r2SCAN meta-GGA predicts that NbVIr6 (No. 187) has a mean atomic volume of 14.3 Å3/atom.

DFT (PBEsol) predicts that Mn3Cr7FeSi5 (R3m) (remark: doubtful) has a mean atomic volume of 11.3 Å3/atom.

DFT (PBEsol) predicts that V3P (Pm-3n) has a mean atomic volume of 11.9 Å3/atom.

DFT-LDA gives Ga4PBi3 (No. 215) a mean atomic volume of 28.0 Å3/atom.

r²SCAN+D3(BJ)-ATM predicts that Ti2NbCN2 (No. 107) has a mean atomic volume of 10.1 Å3/atom.

MACE-MPA-0 (machine-learned potential) gives Cs2Rh2Se3S (No. 8) a mean atomic volume of 25.4 Å3/atom.

r2SCAN meta-GGA gives Cs3CrF6 (No. 225) a mean atomic volume of 20.9 Å3/atom.

HSE06 hybrid DFT gives ZrTiNi2InSb (Fdd2) a mean atomic volume of 17.9 Å3/atom.

optPBE-vdW gives Nb2Pt (No. 12) a mean atomic volume of 17.2 Å3/atom.

r2SCAN meta-GGA gives YInGaN3 (P21) a mean atomic volume of 14.7 Å3/atom.

PET-OMAD-S (machine-learned potential) predicts that Ca5ZnPb3 (No. 193) has a mean atomic volume of 28.8 Å3/atom.

PET-MAD-S 1.6 (machine-learned potential) predicts that Hf2ZrSe4 (No. 1) has a mean atomic volume of 22.2 Å3/atom.

rev-vdW-DF2 gives massicot (PbO) a mean atomic volume of 19.6 Å3/atom. As measured, it has a volume of 19.30 Å³/atom (diffraction).

r2SCAN meta-GGA predicts that BaIrGe (No. 129) has a mean atomic volume of 29.5 Å3/atom.

r²SCAN+D3(BJ) predicts that AgAuAsPO4 (No. 6) has a mean atomic volume of 15.2 Å3/atom.

r²SCAN+SOC gives La2Pd2Sn (No. 127) a mean atomic volume of 24.8 Å3/atom.

HSE06+D3 gives NbS2F2 (No. 2) a mean atomic volume of 16.9 Å3/atom.

MACE-MPA-0 (machine-learned potential) predicts that FeTaNbO6 (No. 8) has a mean atomic volume of 13.0 Å3/atom.

PET-OMAD-S (machine-learned potential) predicts that Ta6WMo5 (Immm) has a mean atomic volume of 16.3 Å3/atom.

MS2 predicts that L12 MgPt3 has a mean atomic volume of 14.8 Å3/atom. Experimentally, MgPt3 (P4/mmm) has a volume of 14.00 Å³/atom (diffraction).

PET-OMat-S (machine-learned potential) gives ScHfIrCu (F-43m) a mean atomic volume of 17.1 Å3/atom.

r2SCAN meta-GGA predicts that Pt3Te2Se (No. 155) has a mean atomic volume of 20.9 Å3/atom.

r2SCAN meta-GGA gives TaNbMnRu3 (No. 139) a mean atomic volume of 15.3 Å3/atom.

DFT (PBEsol) predicts that Sr2Ag2In (C2/c) has a mean atomic volume of 27.3 Å3/atom.